DFT results

Task: estimate the Stillinger-Weber (force field) result for CdZnS2 (cadmium zinc sulfide) [R3m] (ε_biax = -2% in the (0001) plane).
Answer: energy relative to the unstrained cell 8.533 meV/atom and mean in-plane stress, positive in tension -3.044 GPa

Task: estimate the GFN1-xTB (tight binding) result for wurtzite GaP (+2.4% uniaxial strain parallel to [11-20]).
Answer: energy relative to the unstrained cell 3.990 meV/atom and uniaxial stress, positive in tension 2.350 GPa

Q: What does PBE+D3(BJ) give for Sb2S3 [R-3m]?
A: The volume is 23.5 Å³ per atom.
Experimentally, Sb2S3 (Pnma) has a volume of 24.38 Å³/atom (293 K, diffraction).

Q: What does DFT-PBEsol give for intermetallic FeRhPtAl [Pmmm]?
A: The longest distance from Pt to its first shell of neighbours is 2.825 Å.

Q: What does rSCAN give for WReS4 [P-6m2]?
A: The net magnetic moment is 0.15 μB per atom.

Q: What does DFT-PBEsol give for BaPbHf2O6 (barium lead hafnium oxide) [P4/mmm] (at 10 gigapascals)?
A: The calculated band gap is 3.62 eV.

Task: estimate the DFT-PBEsol result for a 2D form of Sn2W2MoS10 (tin tungsten molybdenum sulfide).
Answer: formation energy -0.47 eV per atom

Task: estimate the DFT-PBE result for Ge2SiC [R3m] (at 6 gigapascals).
Answer: density 5.079 g/cm³, mean distance to the nearest neighbour 2.050 Å, shortest distance from C to its first shell of neighbours 1.829 Å and change in volume -7.193 %

Task: estimate the PBE0 result for LiBiZr2Se6 (lithium bismuth zirconium selenide) [Pmm2] (at 1.5 gigapascals).
Answer: calculated smallest direct gap 2.349 eV

Q: What does mBJ give for hexagonal Lu2O3?
A: The calculated smallest direct gap is 6.065 eV.
In the lab, Lu2O3 (Ia-3) shows a band gap of 5.5 eV (optical edge).

Q: What does r²SCAN+D3(BJ) give for Cd3Bi2S2Cl8 [C2/m]?
A: The density is 4.697 g/cm³, the mean distance to the nearest neighbour is 2.601 Å, the lattice constant a is 12.94 Å, the lattice constant b is 7.573 Å, the lattice constant c is 9.079 Å and the β of the conventional cell is 118.8 °.

Task: estimate the PBE+D3(BJ) result for Bi3AsSe3Te3 [R3m].
Answer: calculated smallest direct gap 0.189 eV

Q: What does GW (G0W0@LDA) give for Cs2PdC2 (cesium palladium carbide) [P-3m1] (at 1 gigapascals)?
A: The calculated smallest direct gap is 2.437 eV.

Task: estimate the PBE+U result for GdPrReB2 (gadolinium praseodymium rhenium boride) [Pnma].
Answer: formation energy -0.06 eV per atom

Q: What does PBE+D3(BJ) give for TiSSe [P3m1]?
A: The elastic constant C13 is 14.85 GPa, the elastic constant C33 is 51.90 GPa and the elastic constant C44 is 19.90 GPa.

Q: What does DFT-r2SCAN give for SnTe2 (tin telluride) [Fd-3m]?
A: The density of states within about 0.4 eV of the Fermi level is 0.555 states/eV per atom.

Task: estimate the PET-OMAD-S (machine-learned potential) result for FeNi2O4 (iron nickel oxide) [Fd-3m] (ε_biax = -0.8% in the (001) plane).
Answer: energy relative to the unstrained cell 0.441 meV/atom and mean in-plane stress, positive in tension -1.151 GPa

Task: estimate the LDA+SOC result for Al2AsBi [P3m1] (at the lattice parameters of Al2AsSb).
Answer: calculated band gap 0.00 eV

Q: What does DFT (LDA) give for TiMo3Fe8 [P3m1] (-1.5% uniaxial strain along [0001])?
A: The volume is 11.3 Å³ per atom.

Q: What does r²SCAN+rVV10 give for HfGeSi2O8 [Pmm2]?
A: The mean electron effective mass is 0.43 electron masses.

Task: estimate the LAK result for BiInGa2O6 (bismuth indium gallium oxide) [P-3m1].
Answer: hole mass (harmonic mean over directions) 2.048 m_e

Task: estimate the DFT-PBE result for CdTiO3 [R3c].
Answer: density 5.902 g/cm³, mean distance to the nearest neighbour 1.948 Å, lattice constant a 5.400 Å, lattice constant c 13.92 Å and mean distance from the Cd site to its 6 nearest neighbours 2.363 Å
In the lab, CdTiO3 (orthorhombic, Pnma) shows a density of 6.5 g/cm³ (298 K).

Task: estimate the DFT-PBE result for WV3O8 [Pmmm] (+4.5% shear strain between [010] and [001]).
Answer: mean distance to the nearest neighbour 1.946 Å, shortest distance from W to its first shell of neighbours 1.927 Å and longest distance from W to its first shell of neighbours 1.996 Å

Q: What does DFT-PBE give for intermetallic ZrZn2Al [P4/mmm]?
A: The density of states within about 0.2 eV of the Fermi level is 0.327 states/eV per atom, the mean Fermi velocity is 6.093 10⁵ m/s, the shear modulus (Hill average) is 67.39 GPa, the Young's modulus (Hill average) is 164.7 GPa, the elastic constant C11 is 174.8 GPa and the elastic constant C12 is 65.95 GPa.